Simulation summary

DFT-r2SCAN run on Ru3Ir2NiAl2, film, in (110) orientation,, ~8 Å thick, indexed on the ordered crystal's axes finished: workfunction = 5.05 eV
DFT-r2SCAN run on Ta4Nb3V (P4/mmm), Pb_Nb (14-fold site), site fraction 1/12 finished: lattice constant a = 3.279 Å, unit-cell parameter c = 13.13 Å, average bond length at the dopant site (14 nearest neighbors) = 3.106 Å, volume change per atom = 0.996 %
HISS run on Cs2SrSn2Se4 (C2/m), (010)-oriented surface, film 6.3 angstroms in thickness (remark: doubtful: the cells may differ in a second way, such as a distortion that only some of them made, so their differences needn't come from the stated change) finished: computed bandgap energy = 2.52 eV
DFT-PBEsol run on LaCrSe3 (Pnma) finished: E_form = -1.28 eV/atom
r2SCAN+D3(BJ) run on NbSnTeS2Se (Cm) (remark: doubtful: the cell and its end members may not have kept one structure) finished: E_mix (ref. NbSnS3Se and NbSnTe3Se, both Pm) = 30.64 meV/atom
DFT-r2SCAN run on PdZrAs2 (P4/nmm), (100)-oriented surface, film 13.5 angstroms in thickness finished: specific surface energy = 1.29 J/m2
DFT-HSE06 run on CoNi3Cu2Al6 (Amm2), Si_Al (next to 6 Al, 2 Cu and 6 Ni), site fraction 1/12 finished: electronic DOS in a window of about ±0.4 eV centered on the Fermi energy = 0.242 states/eV per atom
DFT-PBEsol run on lead(IV) sulfide (Pa-3), In_Pb, site fraction 1/16 finished: substitution energy = 0.26 eV
DFT-PBEsol run on HfCuSi2 (P4/nmm), (100)-oriented surface, film 3.7 angstroms in thickness finished: specific surface energy = 1.82 J/m2
SOGGA run on Ba6Ni5O15 (R32), neutral V_Ni (site 2 of 3), 26-site supercell, all Δμ = 0 relative to the elemental phases (remark: doubtful: it includes the strain energy of another functional's geometry) finished: ΔEf = 2.96 eV
DFT-r2SCAN run on FePtCu2 (I-4m2) finished: lattice constant a = 3.759 Å, unit-cell parameter c = 7.241 Å
optB86b-vdW run on Hf4Cr2CN5 (P-3m1) finished: electronic DOS in a window of about ±0.4 eV centered on the Fermi energy = 0.315 states/eV per atom, spin polarization near EF = -1.42 %, highest spin magnetic moment among all atomic sites = 2.258 Bohr magnetons
DFT-r2SCAN run on ordered Ba0.5Sr0.5PtTe (Imm2) finished: compression modulus = 64 GPa
r2SCAN+SOC run on Ag3PTe4 (Pmn21), (100)-oriented surface, film 17.3 angstroms in thickness (remark: doubtful: it includes the strain energy of another functional's geometry) finished: specific surface energy = 0.23 J/m2
DFT-r2SCAN run on strontium stannate (Imma), Ag_Sn, dopant: Ag, 25% finished: lattice constant a = 5.712 Å, lattice constant b = 8.030 Å, unit-cell parameter c = 5.791 Å, average bond length at the dopant site (6 nearest neighbors) = 2.083 Å, volume change per atom = 0.134 %
SevenNet-l3i5 (machine-learned potential) run on SrZn2F6 (P-31m), neutral V_F, 27-site supercell, all Δμ = 0 relative to the elemental phases finished: ΔEf = 5.15 eV
GAM run on ZrCuGe2 (P4/nmm), As substituting for Ge (4-fold site), 1 in 16 finished: electronic DOS in a window of about ±0.4 eV centered on the Fermi energy = 0.302 states/eV per atom
DFT-HSE06 run on Mg6YAg4 (P-6m2), In_Mg (13-fold site), site fraction 1/18 finished: substitution energy = -0.08 eV
r2SCAN+rVV10 run on ScNiC2 (P4/nmm), (100)-oriented surface, film 8.3 angstroms in thickness finished: workfunction = 3.82 eV
DFT (LDA) run on Sr2MgAl7 (P-4m2), Si_Al (site 3 of 5), site fraction 1/28 (remark: doubtful: it includes the strain energy of another functional's geometry) finished: substitution energy = 0.18 eV
DFT-r2SCAN run on CsTl2NbTe4 (I-42m), (100)-oriented surface, film 16.4 angstroms in thickness finished: ionization potential (IP) = 5.36 eV
DFT-r2SCAN run on niobium gallium carbide MAX phase (P63/mmc), Mg_Nb, site fraction 1/16 finished: lattice constant a = 3.134 Å, unit-cell parameter c = 13.62 Å, average bond length at the dopant site (3 nearest neighbors) = 2.247 Å, volume change per atom = 0.210 %
r2SCAN+SOC run on YHg3 (P63/mmc) finished: electronic DOS in a window of about ±0.4 eV centered on the Fermi energy = 0.491 states/eV per atom
MS-PBEl run on GdAu2In (Fm-3m), (110) surface, 4.9 Å film (remark: doubtful: it includes the strain energy of another functional's geometry) finished: specific surface energy = 0.88 J/m2
HISS run on RbAuSe (Cmcm), (100)-oriented surface, film 13.5 angstroms in thickness finished: electron affinity (EA) = 2.22 eV
r2SCAN+D3(BJ)-ATM run on Mo2Re2S7Se (Pm), neutral Mo vacancy (next to 5 S and 1 Se), 24-atom cell, from the pure elements finished: ΔEf = 4.40 eV
SevenNet-l3i5 (machine-learned potential) run on CuGeO3 (P21/c) finished: mean atomic volume = 10.7 Å³/atom [experimental value: CuGeO3 (Pmma): volume = 11.98 Å³/atom (diffraction)]
DFT-r2SCAN run on YAlC (Cmcm) finished: electronic DOS in a window of about ±0.2 eV centered on the Fermi energy = 0.122 states/eV per atom
DFT-PBEsol run on CdInPSe (R3m), (11-20) surface, 4.2 Å film finished: ionization potential (IP) = 5.60 eV
DFT (LDA) run on ScInS3 (Cmc21), freestanding sheet, 1L finished: computed lowest direct bandgap = 1.860 eV
DFT-r2SCAN run on W2Si (P-31m) (remark: doubtful: two programs disagree under PBEsol) finished: k (589 nm) = 2.335
rVV10 run on tetradymite-type Sb2SeTe2 (R-3m), Fe_Sb, site fraction 1/14 finished: substitution energy = 1.14 eV